Crystal, Symmetry, System, measured, Theory, Mean atomic volume [A^3/atom]
Ga4NPAs2, P-4m2, -, -, DFT-r2SCAN, 19
Ti2TaC, P63/mmc, at a pressure of 5 GPa, -, DFT-r2SCAN, 14
YAg3Sb2, P-3m1, -, -, SevenNet-0 (machine-learned potential), 23
Ca2GeS4, P21/m, -1.2% strain applied along the [001] axis, -, DFT-PBEsol, 22
NiGa3, P42/mnm, -, -, DFT-HSE06, 16
Cs3AsO4, Imm2, -, Cs3AsO4 (Pnma): volume 23.30 Å³/atom (diffraction), BEEF-vdW, 26
Ag2SiO3, P212121, -, volume 13.35 Å³/atom (diffraction), DFT-PBEsol, 13
Ti2FeCo, P4/mmm, -, -, EAM (force field), 14
ordered CrSb0.25P1.75, P1, at a pressure of 5 GPa, -, DFT-r2SCAN, 13
Zr4C2SbS, P-6m2, -, -, DFT-HSE06, 16
Tl2NbBr2I4, I4/mmm, -, -, vdW-DF3-opt2, 35
Mn2FePtNi8, Cm, biaxially strained by +1.6% in the (100) plane, -, DFT-r2SCAN, 12
ordered Ba0.5Ca1.5Rh3Cu, R3m, -3.6% strain applied along the [0001] axis, -, HSE12s, 18
CuSbAs2, I-42d, biaxially strained by +3% in the (001) plane, -, DFT-PBEsol, 24
Ge3Si4C3, R3m, at a pressure of 1.5 GPa, -, PET-OMat-S (machine-learned potential), 15
V5Nb3, P4/mmm, -, -, OFR2, 15
Fe2Co5Ni, I4/mmm, -, -, DFT-HSE06, 12
Cu3Ag2In, C2, -, -, DFT-r2SCAN, 15
Pd3InSn2, P-6m2, at a pressure of 1 GPa, -, PET-OMat-S (machine-learned potential), 21
CaIrAu, Imma, -, -, DFT-r2SCAN, 19
CdSe, P42/mnm, biaxially strained by +1.5% in the (100) plane, unstrained CdSe (P63mc): volume 28.05 Å³/atom (diffraction), DFT-r2SCAN, 30
Sc2Te2Se, Immm, -, -, DFT-PBEsol, 27
BrI, F-43m, -, -, r2SCAN+D3(BJ), 50
C10H11NTe, P-1, at a pressure of 1 GPa, "C10H11NTe (P-1) at ambient pressure: volume 11.24 Å³/atom (294 K, diffraction)", r2SCAN+D3(BJ), 10